DFT results

With PET-OMat-S (machine-learned potential), we obtain for ZrTi3O8 [P-4m2] (+0.75% uniaxial strain along [110]) an average volume per atom of 12 Å³ per atom.

With MACE-MPA-0+D3(BJ) (machine-learned potential), we obtain for the barium aluminum titanium oxide BaAl<sub>2</sub>TiO<sub>6</sub> [No. 155] an average volume per atom of 11 Å³ per atom.

Calculations on Nb<sub>8</sub>C<sub>5</sub>N [No. 65] with PET-OMat-S (machine-learned potential) yield an average volume per atom of 13 Å³ per atom.

Experiment gives unstrained WC (P-6m2) a volume of 10.38 Å³/atom (diffraction). Calculations on WC [P63mc] (+1.2% biaxial strain in the (0001) plane) with PBE yield an average volume per atom of 12 Å³ per atom.

Calculations on HfSF<sub>2</sub> [No. 123] with PBEsol yield an average volume per atom of 21 Å³ per atom.

Measurements on BaO2 (I4/mmm) find a volume of 16.52 Å³/atom (diffraction). With PBEsol, we obtain for BaO2 [Pnma] an average volume per atom of 16 Å³ per atom.

Experimentally, LiGaS2 (Pna21) has a volume of 20.01 Å³/atom (diffraction). Calculations on the lithium gallium sulfide LiGaS<sub>2</sub> [No. 166] with PBEsol yield an average volume per atom of 16 Å³ per atom.

With SevenNet-0 (machine-learned potential), we obtain for the lead zirconium titanium oxide Pb<sub>2</sub>ZrTiO<sub>6</sub> [No. 38] (under 10 GPa pressure) an average volume per atom of 13 Å³ per atom.

With r2SCAN, we obtain for the titanium ruthenium telluride TiRuTe [No. 216] an average volume per atom of 19 Å³ per atom.

With PBE, we obtain for the rubidium copper selenide Rb<sub>5</sub>CuSe<sub>3</sub> [No. 189] (biaxially strained by +2% in the (11-20) plane) an average volume per atom of 42 Å³ per atom.

In experiments on unstrained CuInO2 (R-3m), the volume is 13.60 Å³/atom (diffraction). Calculations on 2H-CuInO2 [P63/mmc] (-1.6% biaxial strain in the (11-20) plane) with PET-MAD-S 1.6+D3(BJ) (machine-learned potential) yield an average volume per atom of 13 Å³ per atom.

With PET-OMat-S (machine-learned potential), we obtain for Ag3Cu2NiSn2 [Pm] (-0.75% biaxial strain in the (001) plane) an average volume per atom of 17 Å³ per atom.